First-principles data

Calculations on Gd₂O₃ (space group P3̄m1) (keeping the La₂O₃ lattice) with PBE0 yield a largest spin moment on one atom of 6.852 μB.
Calculations on ferroelectric orthorhombic ZrO₂ (+1% equibiaxial strain in (001), other strain components zero) with GGA-PBEsol yield a theoretical smallest direct gap of 3.974 eV. As measured, unstrained ZrO2 (monoclinic, P21/c) has a smallest direct gap of 5.3 eV (electron energy loss spectroscopy).
Calculations on Zr2VCo3Si3 (space group Amm2) (on the lattice of Zr2VRu3Si3) with RPBE yield a density of states within about 0.2 eV of the Fermi level of 0.851 states/eV per atom, a spin polarisation near the Fermi level of -28.46 % and a largest spin moment on one atom of 0.466 μB.
With PBE+U, we obtain for CdMnZnS₃ (space group Imm2) a magnetic moment of 0.00 μB/atom.
Calculations on WS₃ (space group Pm3̄m) (at a pressure of 4 GPa) with GFN1-xTB (tight binding) yield a density of states within about 0.2 eV of the Fermi level of 0.401 states/eV per atom, a mean Fermi velocity of 2.831 10⁵ m/s and an enthalpy relative to the P6/mmm structure of -52.52 meV/atom.
Calculations on a 2D slab of BN with HSE yield an electron affinity of 1.00 eV.
Calculations on Fe₂SbO₅ (space group I4₁/amd) with GGA-PBE yield a magnetic moment of 0.00 μB/atom.
Calculations on IrO₂ (space group Fm3̄m) (keeping the HfO₂ lattice) with SevenNet-0 (machine-learned potential) yield a shear modulus (Hill average) of 68.60 GPa, a Young's modulus (Hill average) of 185.3 GPa, an elastic constant C11 of 355.8 GPa, an elastic constant C12 of 133.0 GPa, an elastic constant C44 of 49.05 GPa and a Poisson's ratio (Hill average) of 0.351.
Calculations on BaAl₂ZrO₆ (space group R32) with GGA-PBEsol yield a theoretical band gap of 3.04 eV.
With HSE, we obtain for FeSi-type OsSi (space group P213) a theoretical band gap of 1.14 eV. Experimentally, it has a band gap of 0.34 eV (cubic FeSi type, 300 K).
With revPBE, we obtain for a 2D slab of TiFeCl₆ a formation energy of -1.27 eV/atom.
With HSE, we obtain for Sr₃VMnO₈ (space group R3m) (biaxially strained by +3% in the (0001) plane) a theoretical band gap of 3.42 eV.